Li incorporated on the Cd sublattice (Li_Cd) in rhombohedral Cd1 O3 Si1 (space group #155) (substitution level 1/8) was studied in AM05 (remark: doubtful: it includes the strain energy of another functional's geometry), where its energy of substitution equals -1.40 eV.
A (110) slab of InSb-I (thickness t = 6.9 Å) was studied in vdW-DF-C09, where its calculated minimum direct energy gap equals 0.819 eV. In experiments on bulk InSb (zincblende, F-43m), the band gap is 0.17 eV (300 K).
tetragonal ordered In0.25Ga0.75Te (space group #121) was studied in LDA (remark: doubtful: the cell and its end members may not have kept one structure), where its energy relative to the composition-weighted average of InTe and GaTe in their I4/mcm forms equals 26.30 meV atom⁻¹.
Within PBEsol, neutral S on the Se site (S_Se) in monoclinic ordered GeS0.5Se0.5 (space group #8) (pure-element reservoirs, 36-atom supercell) is found to have a ΔE_f of -0.07 eV.
Within PBE, cubic In1 N4 Zr3 (space group #221) is found to have a G_H of 96.99 GPa, an aggregate Young's modulus Y (VRH) of 251.8 GPa, a maximum zone-centre vibrational frequency of the computational cell of 441.3 cm⁻¹, an energy relative to the composition-weighted average of InN and ZrN in their Fm-3m forms of 119.7 meV atom⁻¹, a ν_VRH of 0.298 and a longitudinal acoustic velocity (polycrystalline average) of 6.762 km/s.
Within TPSS, a neutral missing Pb atom (v_Pb) (site 2 of 2) in orthorhombic Pb4 S5 Sn1 (space group #71) (pure-element reservoirs, 30-atom supercell) (remark: doubtful: it includes the strain energy of another functional's geometry) is found to have a ΔE_f of 1.54 eV.
Within LDA, a (11-20) slab of rhombohedral As1 P1 (space group #160) (thickness t = 16.3 Å) is found to have a vacuum work function of 5.04 eV.
Within PBEsol, trigonal Ge2 S1 Se2 Sn1 (space group #156) (remark: without LO-TO splitting) is found to have a highest Γ-point phonon frequency of 223 cm⁻¹.
Within PBEsol, a (100) slab of tetragonal Al4 Ba1 (space group #139) (thickness t = 11.3 Å) is found to have a D(E) averaged from about 0.2 eV below to about 0.2 eV above E_F of 0.435 states/eV per atom.
Within r²SCAN+rVV10, a two-dimensional (2D) nanosheet of rhombohedral Pb1 Se2 Sn1 Te1 (space group #160) (thickness 1 layer) is found to have a formation energy from the elements of -0.31 eV per atom.
A (11-20) slab of rhombohedral ordered In0.5Al0.5Sb (space group #160) (thickness t = 9.1 Å) was studied in PBE0@PBE, where its calculated energy gap equals 1.98 eV.
As incorporated on the S sublattice (As_S) (next to 1 Mo and 2 Ta) in orthorhombic Mo1 S4 Ta1 (space group #59) (substitution level 1/16) was studied in r²SCAN+D3(BJ), where its D(E) averaged from about 0.4 eV below to about 0.4 eV above E_F equals 0.443 states/eV per atom.
Within PBE+D3(BJ), trigonal C1 Ge3 (space group #164) is found to have a D(E) averaged from about 0.4 eV below to about 0.4 eV above E_F of 0.143 states/eV per atom.
Within LDA, a (001) slab of orthorhombic MoB (thickness t = 7.7 Å) is found to have a vacuum work function of 4.44 eV.
A (11-20) slab of rhombohedral Ba2 Cl1 P1 (space group #166) (thickness t = 4.6 Å) was studied in HSE06@PBE, where its conduction band minimum below the vacuum level equals 1.52 eV.
The (110) surface of Cu4OS (space group P-43m) (9.6 Å film) was studied in PBEsol, where its surface energy γ equals 0.46 J m-2.
trigonal Ge2 Si1 (space group #156) was studied in LDA, where its calculated widest gap in the density of states around E_F equals 0.513 eV and its calculated energy of the lowest unoccupied state relative to the highest occupied state equals 0.513 eV.
orthorhombic Ge3 Si2 Sn1 (space group #44) was studied in PBEsol, where its transverse sound velocity v_t of the polycrystalline aggregate equals 3.183 km/s and its θ_D from elastic constants equals 366.4 K.
Within r²SCAN+D4, a two-dimensional (2D) nanosheet of monoclinic I2 O6 S1 (space group #15) (2 layers thick) is found to have an ionisation energy of 7.62 eV.
Neutral interstitial B (B_i) in tetragonal Pt1 Rh1 (space group #123) (32 atoms per supercell) was studied in r2SCAN, where its D(E) averaged from about 0.4 eV below to about 0.4 eV above E_F equals 1.503 states/eV per atom.
Within PBE, neutral interstitial O (O_i) in clausthalite (PbSe) (32 atoms per supercell) is found to have a max. displacement of host atoms of 0.611 Å.
Within PBEsol, a (11-20) slab of trigonal As3 B1 Ga1 In1 (space group #156) (thickness t = 5.8 Å) is found to have a mean nearest-neighbor separation of 2.254 Å, a slab thickness d between the centres of the outermost atoms of 4.953 Å and a minimum distance between any two atoms of 1.778 Å.
A two-dimensional (2D) nanosheet of monoclinic Ga1 In1 S1 Se1 (space group #8) (thickness 1 layer) was studied in PBE+D3(BJ) (remark: doubtful), where its conduction band minimum below the vacuum level equals 4.15 eV.
Within EAM (force field), a (0001) slab of dhcp Co (space group #194) (thickness t = 4.0 Å) is found to have a surface energy γ of 3.06 J m-2. In the lab, Co (Fm-3m) shows a mean surface energy of 1.95 J/m² (solid at melting point).
A (100) slab of tetragonal Ca2 Sb1 (space group #139) (thickness t = 4.7 Å) was studied in PBEsol, where its mean nearest-neighbor separation equals 3.091 Å, its slab thickness d between the centres of the outermost atoms equals 3.690 Å and its minimum distance between any two atoms equals 3.049 Å.
Within PBE, a (111) slab of cubic In1 Pd3 (space group #221) (thickness t = 9.1 Å) is found to have a vacuum work function of 4.67 eV.
PdAuSn2 (space group P-3m1) was studied in PBE, where its V/N equals 22.0 Å³ per atom.
A (100) slab of orthorhombic Ge1 O4 Zr1 (space group #65) (thickness t = 13.1 Å) was studied in HSE06@PBE, where its conduction band minimum below the vacuum level equals 6.17 eV.
Neutral Ta on the Nb site (Ta_Nb) in orthorhombic Nb1 Si6 Ta2 (space group #21) (36 atoms per supercell) was studied in WC, where its D(E) averaged from about 0.4 eV below to about 0.4 eV above E_F equals 0.311 states/eV per atom.
A two-dimensional (2D) nanosheet of orthorhombic ordered W0.5Mo0.5Se2 (space group #51) (3 layers thick) was studied in PBE, where its calculated energy gap equals 0.98 eV. In experiments on W0.5Mo0.5Se2 (monolayer, P63/mmc), the optical gap is 1.57 eV (monolayer, 300 K, photoluminescence).
tetragonal Al3 Ga1 Sr1 (space group #119) was studied in rev-vdW-DF2 (remark: doubtful: it includes the strain energy of another functional's geometry), where its energy relative to the composition-weighted average of SrAl4 and SrGa4 in their I4/mmm forms equals 7.677 meV atom⁻¹.
The (100) surface of ZrHfSe4 (space group I-4m2) (10.5 Å film) was studied in PBE, where its conduction band minimum below the vacuum level equals 5.23 eV.